Calculated properties

According to DFT-HSE06, CaO$_{5}$SnTi (space group C2/c) has an average distance d$_{avg}$ from Sn to the 4 nearest atoms of 1.928 Å.

At the DFT-HSE06 level, AlCaSiZn$_{2}$ (space group I$\bar{4}$m2) shows a calculated band gap of 0.00 eV.

According to DFT (LDA), RhCu2Ga (space group P4/mmm) has an electronic density of states near the Fermi level (within about 0.2 eV) of 0.219 states/eV per atom and a Fermi-surface average of v$_{F}$ of 6.834 10⁵ m/s.

At the DFT-PBEsol level, AlCs$_{3}$H$_{3}$Sb$_{3}$Sc$_{2}$ (space group R3) shows a B$_{0}$ of 22 GPa.

According to LDA (VWN), Sc6P3TeSe2 (space group C2/m) has a calculated band gap of 0.00 eV.

According to DFT-r2SCAN, CrNb$_{5}$ (space group Cmmm) (at 20 GPa) (remark: without LO-TO splitting) has a maximum zone-center phonon frequency (no LO-TO splitting) of 279 cm-1.

At the r²SCAN-L level, MgO$_{3}$Zn$_{2}$ (space group I4/mmm) (+2.25% biaxial strain in the (001) plane, other dimensions held) shows a calculated band gap of 1.64 eV. Experiment gives MgO3Zn2 (alloy, P63mc) a band gap of 3.99 eV (film, optical transmission).

According to PET-MAD-S 1.6 (machine-learned potential), SrMgZn2Ge2 (space group P-3m1) (-2.4% biaxial strain in the (0001) plane, other dimensions held) has a lowest optical-branch frequency at the BZ center (negative for an imaginary mode) of 78.77 cm-1.

According to DFT-PBEsol, HfScZr$_{2}$ (space group Cmmm) has a B$_{0}$ of 89 GPa.

According to PET-OMAD-S (machine-learned potential), germylrubidium (RbGeH$_{3}$) (space group R3m) (remark: without LO-TO splitting) has a maximum zone-center phonon frequency (no LO-TO splitting) of 1670 cm-1.

At the DFT-HSE06 level, AcCs$_{2}$LaS$_{3}$Te (space group Pm) (on the lattice of Cs2AcLaSeS3) shows a calculated band gap of 2.61 eV.

According to DFT (LDA), AsLu₂O₈P (space group I4̄m2) has a calculated band gap of 4.32 eV.